First-principles data

Compound & Symmetry & System & Functional & Remark & Result & lab value \\
\hline
SbOF & Pca21 & - & HSE06+D3 & - & average volume per atom 15.7 Å³/atom & SbOF (Pnma): volume 16.62 Å³/atom (diffraction) \\
KMnO2 & Pmmn & - & HSE06 & - & max. atomic moment 3.29 Bohr magnetons; magnetization 0.00 T; energy by which FM order is favored over the best competing order -55 meV per magnetic atom & - \\
Ag$_{2}$ZrSe$_{3}$ & P31m, No. 157 & - & r2SCAN & - & formation enthalpy -0.80 eV per atom & - \\
PbTaSe$_{2}$ & P$\bar{6}$m2, No. 187 & - & r2SCAN+rVV10 & - & formation enthalpy -0.77 eV per atom & - \\
C$_{3}$H$_{3}$N$_{3}$Cl$_{4}$ & C2, No. 5 & - & r2SCAN+rVV10 & - & average volume per atom 15.7 Å³/atom & - \\
Mg$_{3}$P$_{2}$ & P$\bar{3}$m1, No. 164 & - & an optimally tuned hybrid (PBE-based) & - & excess of the minimum direct energy gap over E$_{g}$ as predicted by the optimally tuned hybrid 0.80 eV; optimally tuned short-range exact-exchange fraction 24.3 %; spatial spread of the Wannier orbital on which the hybrid functional is tuned 3.08 Å² & - \\
MgCoNi$_{2}$B$_{2}$ & P6$_{2}$22, No. 180 & - & r2SCAN & - & average volume per atom 9.8 Å³/atom & - \\
CoTeSe & P2/m & - & r2SCAN & - & mass density 7.40 g cm⁻³; formation energy with respect to competing phases 52 meV atom⁻¹; E$_{coh}$ per atom 3.37 eV per atom; density of states at the Fermi level 0.38 per eV per atom & - \\
KAuI$_{2}$ & I$\bar{4}$2m, No. 121 & - & r2SCAN+rVV10 & - & bulk elastic modulus 13 GPa & - \\
double perovskite La$_{2}$CuRuO$_{6}$ & - & - & HSE06 & - & electronic band gap at the HSE06 level 1.31 eV & - \\
Sn$_{4}$As$_{3}$ & R$\bar{3}$m, No. 166 & - & r2SCAN & - & total magnetic moment per atom 0.00 Bohr magnetons per atom & - \\
Pb$_{2}$MnReO$_{6}$ & I4mm, No. 107 & - & r2SCAN+U & - & mass density 8.96 g cm⁻³; formation energy with respect to competing phases 6 meV atom⁻¹ & - \\
Rb$_{2}$PtC$_{2}$ & P$\bar{3}$m1, No. 164 & - & PBEsol & - & degree of compensation of positive thermal expansion by NTE modes at T = 300 K, calculated with PBEsol 0.0 % & - \\
Mn$_{2}$IrP$_{2}$ & P4$_{2}$/nmc, No. 137 & - & r2SCAN & - & average volume per atom 14.9 Å³/atom & - \\
V$_{2}$B$_{4}$O$_{7}$(BO$_{3}$) & P321, No. 150 & - & PBE & - & average volume per atom 9.4 Å³/atom & - \\
LuUO$_{4}$ & P4/mmm, No. 123 & - & PBEsol & - & mass density 10.94 g cm⁻³; density of states at the Fermi level 0.84 per eV per atom & - \\
WFe$_{4}$NiAl$_{4}$ & R$\bar{3}$m, No. 166 & - & r2SCAN & - & max. atomic moment 0.93 Bohr magnetons; magnetization 0.00 T; spin polarization ratio at the Fermi energy (absolute value) 0.0 %; energy by which FM order is favored over the best competing order -9 meV per magnetic atom & - \\
NiPd$_{2}$Te$_{2}$ & Ibam, No. 72 & - & r2SCAN & - & shear modulus 28 GPa; Young's modulus 76 GPa & - \\
RbLiWO4 & I-4 & - & HSE06 & - & theoretical minimum direct band gap 6.37 eV; mass density 4.20 g cm⁻³; formation energy with respect to competing phases -23 meV atom⁻¹ & - \\
Rb$_{3}$CrI$_{5}$F & Pm, No. 6 & - & r2SCAN+rVV10 & - & mass density 4.29 g cm⁻³; E$_{coh}$ per atom 2.97 eV per atom & - \\
Rb2MnF5 & P4/mmm & - & HSE06 & - & HSE06 band gap reduction on ferromagnetic spin alignment 0.94 eV; E$_{g}$ (HSE06, FM) 3.12 eV & - \\
BaCa$_{2}$Cl$_{6}$ & C2/c, No. 15 & - & r2SCAN+rVV10 & - & average volume per atom 27.2 Å³/atom & - \\
LiCaIr & Pnma & - & r2SCAN & - & average volume per atom 18.9 Å³/atom & - \\
Sc$_{2}$MoB$_{4}$ & Imm2, No. 44 & - & r2SCAN & - & total magnetic moment per atom 0.00 Bohr magnetons per atom & - \\
SrFe$_{2}$O$_{4}$ & Ima2, No. 46 & - & r2SCAN+U & - & theoretical energy gap 3.48 eV & - \\
CsOsTeO$_{6}$ & P$\bar{4}$m2, No. 115 & - & r2SCAN+rVV10 & - & mass density 6.91 g cm⁻³; formation energy with respect to competing phases -28 meV atom⁻¹; E$_{coh}$ per atom 4.62 eV per atom & - \\
NaCo2OsO6 & Fdd2 & - & r2SCAN+U & - & average volume per atom 11.2 Å³/atom & - \\
KCdSb & P63/mmc & - & r2SCAN+rVV10 & - & total magnetic moment per atom 0.00 Bohr magnetons per atom & - \\
Li$_{2}$Fe$_{3}$VO$_{8}$ & Amm2, No. 38 & - & HSE06 & - & formation enthalpy -2.00 eV per atom & - \\
NaYSi$_{2}$O$_{4}$(OH)$_{4}$ & P1, No. 1 & element: H, temperature: 600, vacancies: 2 & PET-MAD, by classical dynamics & an upper limit & base-10 logarithm of the hydrogen tracer diffusivity D* (or its upper bound) at 600 K and 2% vacancies on the H sublattice, by MD using a universal MLIP -7.09 cm²/s; log10 partial ionic conductivity of hydrogen at 600 K with 2% of H sites unoccupied (MD with a universal ML force field, value or upper bound) -2.20 S/cm & - \\
RbFe$_{2}$S$_{3}$ & Cmcm, No. 63 & - & PBE & - & total magnetic moment per atom 0.00 Bohr magnetons per atom & - \\
BeO & Pm$\bar{3}$n, No. 223 & - & r2SCAN & - & average volume per atom 8.3 Å³/atom & BeO (P63mc): volume 6.90 Å³/atom (diffraction) \\